crystal, space group, observed, functional, remark, net magnetic moment μ [μB/atom]
thiospinel CuRh₂S₄, -, -, optB88-vdW, -, 0.00
Cr₅Ge₃, I4/mcm, -, AM05, -, 0.00
EuGe₃Ir, I4mm, "saturation moment per atom = 1.4 μB (single crystal, in a saturating field, high-field magnetization)", r²SCANh, in its own antiferromagnetic order, 0.00
alpha-MnMoO₄, -, -, AM05, in its own antiferromagnetic order, 0.00